ZrVO4 (#13) by r2SCAN+U+rVV10 => energy of formation -3.2 eV/atom
Ti3NiZn2 (P-3m1), (10-12) surface by r2SCAN+rVV10 => work function 4.2 eV
LaPd2Ga (#62), (2 0 1)-oriented surface by GGA-PBEsol => work function 3.6 eV
Zr3Al3C5 (#194) by r2SCAN meta-GGA => energy of the cheapest swap of two unlike atoms 3.25 eV
ordered CdTe0.2S0.8 (#82) by HSE06 hybrid DFT => energy of formation -0.7 eV/atom
SrNbO3 (Pnma), interstitial Br by r2SCAN meta-GGA (remark: with the framework broken) => binding energy of one added Br atom -2.82 eV
Ca18Ga17AlSe18S27 (#156) by vdW-DF-cx => density 3.61 g/cm³, energy above competing phases 37 meV/atom
Ag4ZrSe4 (I-42m) by HSEsol => calculated band gap 1.8 eV
δ-GaSe (#186), point defect Zn_Ga by the study of a defect (r2SCAN+rVV10, against HSE06's band edges) => dopant's formation energy in mid-gap 0.30 eV
Sr5Bi2Te2S6 (#164), (0001)-oriented surface by r2SCAN+rVV10 => ionization energy 5.9 eV
CaPt2Zn4 (#136), (2 1 0)-oriented surface by r2SCAN meta-GGA => surface energy 1.2 J/m2
NaRe2O6 (Fm-3m) by r2SCAN meta-GGA => shear modulus 124 GPa, Young's modulus 319 GPa
Cs2NaTbCl6 (#225) by r2SCAN+rVV10 => bulk modulus 25 GPa
CdBe2Se3 (#43), point defect O_i by the study of a defect (r2SCAN, against HSE06's band edges, with one trapped carrier's self-interaction removed) => defect's formation energy in mid-gap, under the growth that favours it 2.26 eV, interstitial's formation energy in mid-gap, from its element -1.82 eV
Sc3As2Se (#71) by GGA-PBEsol => bulk modulus 92 GPa
CdInSbTe (#31) by HSE06+D3 => net moment 0.0 μB/atom
Sb2Te3 (#166) by HSE06 with spin-orbit coupling => excess of the least direct gap over the band gap by HSE06 with spin-orbit coupling 0.03 eV, narrowing of HSE06's band gap by spin-orbit coupling 0.04 eV
GaMoO4 (#12), (1 1 -1)-oriented surface by r2SCAN+U+rVV10 => surface energy 1.5 J/m2
Zr5Ga2C3 (#166), point defect Zn_i by r2SCAN meta-GGA => binding energy of one added Zn atom 0.73 eV, voltage for one added Zn atom 0.37 V, volume that one added Zn atom takes up 6.8 Å³, change of the cell's net moment with one Zn atom added 0.00 μB
AgZn3GaS5 (#1) by HSE06 hybrid DFT => calculated band gap 2.9 eV
ScHf2Sb (#63), (1 0 0)-oriented surface by r2SCAN meta-GGA (remark: on (100), next to Hf) => energy of H2O's fragments side by side in r2SCAN -3.83 eV
La(HCO2)3 (#160), point defect v_O^×, O-rich by r2SCAN meta-GGA => defect formation energy 5.4 eV
SrMg2Sb2 (#164), temperature: 300 by r2SCAN meta-GGA => lattice thermal conductivity along c at 300 K by the Boltzmann equation in r2SCAN 7.05 W/(m K)
wurtzite LiCl by r2SCAN meta-GGA => volume 20 Å³/atom; vs lab value: LiCl (Fm-3m): volume 17.00 Å³/atom (diffraction)
scheelite-type BaWO4 (I41/a) by r2SCAN+rVV10 => density 6.45 g/cm³, energy above competing phases -67 meV/atom, cohesive energy 6.57 eV/atom; vs lab value: density 6.4 g/cm³ (tetragonal)
Gd2VO4(AsO4) (I-4m2) by r2SCAN meta-GGA => shear modulus 51 GPa, Young's modulus 136 GPa
ordered ZrSe1.5S1.5 (#6) by r2SCAN+D4 => shear modulus 20 GPa, Young's modulus 49 GPa
CsAgTe2 (#12) by HSE06 hybrid DFT => calculated band gap 0.9 eV
K2ZnGeH(SH)S3 (#2) by r2SCAN meta-GGA => hole self-trapping energy 0.39 eV, depth of the self-trapped hole's level 1.63 eV
Na2ZnSiS4 (#82) by DD-r2SCANH with spin-orbit coupling => calculated band gap 5.5 eV
ordered CdTe0.875Se0.125 (#216), start: r²SCAN by GW (G0W0 from r2SCAN) => calculated band gap 1.6 eV
Ca2Mg2As2O (#139) by r2SCAN+rVV10 => shear modulus 56 GPa, Young's modulus 134 GPa